DFT results

Within r²SCAN, MoVC in P3m1 (on the lattice of TaVC) is found to have a density of states within about 0.2 eV of the Fermi level of 0.524 states/eV per atom, a mean Fermi velocity of 4.467 10⁵ m/s, a shear modulus (Hill average) of 128.1 GPa, a Young's modulus (Hill average) of 312.2 GPa, an elastic constant C11 of 419.3 GPa and an elastic constant C12 of 74.60 GPa.
D022 Al3Nb (at 10 GPa) was studied in GGA-PBE (remark: doubtful), where its density of states within about 0.2 eV of the Fermi level equals 0.122 states/eV per atom.
Measurements on Mo (Im-3m) find a shear modulus of 116 GPa (bcc), a Young's modulus of 324 GPa (bcc, 298 K), a C11 of 460 GPa (single crystal, 293 K, ultrasonic) and a C12 of 176 GPa (single crystal, 293 K, ultrasonic). Mo was studied in GGA-PBE, where its density of states within about 0.2 eV of the Fermi level equals 0.632 states/eV per atom, its mean Fermi velocity equals 7.822 10⁵ m/s, its shear modulus (Hill average) equals 120.5 GPa, its Young's modulus (Hill average) equals 313.0 GPa, its elastic constant C11 equals 464.1 GPa and its elastic constant C12 equals 157.4 GPa.
Within r²SCAN, Ti2CS in No. 194 (-2% (0001) biaxial strain) is found to have a density of states within about 0.2 eV of the Fermi level of 0.225 states/eV per atom, an energy relative to the unstrained cell of 12.70 meV/atom and a mean in-plane stress, positive in tension of -8.437 GPa.
Within GGA-PBE, SrSn2Sb2 in P-3m1 is found to have a density of states within about 0.2 eV of the Fermi level of 0.519 states/eV per atom.
Within rev-vdW-DF2, AuCu3-type Pd3Sc is found to have a density of states within about 0.2 eV of the Fermi level of 0.686 states/eV per atom and a mean Fermi velocity of 3.668 10⁵ m/s.
Within GGA-PBEsol, MgLi2In in Fm-3m (on the lattice of MgAg2In) is found to have a density of states within about 0.2 eV of the Fermi level of 0.302 states/eV per atom and a mean Fermi velocity of 10.11 10⁵ m/s.
WNbC in No. 129 was studied in r²SCAN+SOC, where its density of states within about 0.2 eV of the Fermi level equals 0.483 states/eV per atom.
Hg2Pd in No. 123 was studied in DFT-LDA, where its density of states within about 0.2 eV of the Fermi level equals 0.402 states/eV per atom, its mean Fermi velocity equals 7.842 10⁵ m/s, its shear modulus (Hill average) equals 29.20 GPa, its Young's modulus (Hill average) equals 79.95 GPa, its elastic constant C11 equals 161.2 GPa and its elastic constant C12 equals 34.77 GPa.
Within WC, In3Pt2 in No. 164 is found to have a density of states within about 0.2 eV of the Fermi level of 0.244 states/eV per atom.
Within WC, TiTaC in No. 160 (cell parameters taken from ZrTiC) is found to have a density of states within about 0.2 eV of the Fermi level of 0.751 states/eV per atom and a mean Fermi velocity of 3.403 10⁵ m/s.
Nb2AsC MAX phase in P63/mmc was studied in GGA-PBE, where its density of states within about 0.2 eV of the Fermi level equals 0.364 states/eV per atom.
Within GGA-PBE, gamma AlTi is found to have a density of states within about 0.2 eV of the Fermi level of 0.909 states/eV per atom, a mean Fermi velocity of 3.684 10⁵ m/s, a Drude plasma energy (mean over directions) of 4.824 eV, a Drude plasma energy (in the basal plane) of 4.996 eV, a Drude plasma energy (along c) of 4.461 eV and a resistivity times mean free path, ρλ (mean over directions) of 8.860 10⁻¹⁶ Ω m².
Experiment gives W (Im-3m) a product of resistivity and mean free path of 10.1 10⁻¹⁶ Ω m² (film, by Fuchs' model, Fuchs-Sondheimer fit of resistivity against thickness). Experiment gives unstrained W (Im-3m) a plasma energy of 6.41 eV (Drude fit by eye to infrared optical constants) and a plasma energy of 6.4 eV. W (ε_biax = -3% in the (001) plane, all other strains zero) was studied in GGA-PBEsol, where its density of states within about 0.2 eV of the Fermi level equals 0.458 states/eV per atom, its mean Fermi velocity equals 8.811 10⁵ m/s, its Drude plasma energy (mean over directions) equals 8.566 eV, its Drude plasma energy (in the basal plane) equals 8.637 eV, its Drude plasma energy (along c) equals 8.423 eV and its resistivity times mean free path, ρλ (mean over directions) equals 6.878 10⁻¹⁶ Ω m².
As measured, Ag (Fm-3m) has a plasma energy of 9.01 eV (Drude fit by eye to infrared optical constants). Within GGA-PBEsol, Ag is found to have a density of states within about 0.2 eV of the Fermi level of 0.263 states/eV per atom, a mean Fermi velocity of 14.19 10⁵ m/s, a Drude plasma energy (mean over directions) of 9.193 eV and a resistivity times mean free path, ρλ (mean over directions) of 8.369 10⁻¹⁶ Ω m².
Within rSCAN, Al4CuRu in No. 97 is found to have a density of states within about 0.2 eV of the Fermi level of 0.462 states/eV per atom.
NbZrTi2N4 in P4/mmm was studied in r²SCAN, where its density of states within about 0.2 eV of the Fermi level equals 0.393 states/eV per atom.
Within GGA-PBEsol, AlB2-type TaB2 in No. 191 is found to have a density of states within about 0.2 eV of the Fermi level of 0.322 states/eV per atom, a mean Fermi velocity of 8.922 10⁵ m/s, a Drude plasma energy (mean over directions) of 9.186 eV, a Drude plasma energy (in the basal plane) of 9.055 eV, a Drude plasma energy (along c) of 9.443 eV and a resistivity times mean free path, ρλ (mean over directions) of 5.720 10⁻¹⁶ Ω m².
Within optB88-vdW, C15 Al2La is found to have a density of states within about 0.2 eV of the Fermi level of 0.651 states/eV per atom.
Within WC, NbZrHf2N4 in No. 119 is found to have a density of states within about 0.2 eV of the Fermi level of 0.372 states/eV per atom.
Within r²SCAN, Be in No. 194 is found to have a density of states within about 0.2 eV of the Fermi level of 0.056 states/eV per atom, a Drude plasma energy (mean over directions) of 5.879 eV, a Drude plasma energy (in the basal plane) of 6.315 eV, a Drude plasma energy (along c) of 4.891 eV, a resistivity times mean free path, ρλ (mean over directions) of 19.26 10⁻¹⁶ Ω m² and a resistivity times mean free path, ρλ (in the basal plane) of 17.11 10⁻¹⁶ Ω m².
NbIr3 in Pm-3m was studied in WC, where its density of states within about 0.2 eV of the Fermi level equals 0.391 states/eV per atom and its mean Fermi velocity equals 6.110 10⁵ m/s.
In2BAs3 in I-4m2 (on the lattice of Ga2BAs3) was studied in GGA-PBE (remark: doubtful), where its density of states within about 0.2 eV of the Fermi level equals 0.069 states/eV per atom.
TiWRuIr in P4mm was studied in GGA-PBEsol, where its density of states within about 0.2 eV of the Fermi level equals 0.958 states/eV per atom, its mean Fermi velocity equals 2.823 10⁵ m/s, its shear modulus (Hill average) equals 81.23 GPa, its Young's modulus (Hill average) equals 219.8 GPa, its elastic constant C11 equals 337.1 GPa and its elastic constant C12 equals 187.8 GPa.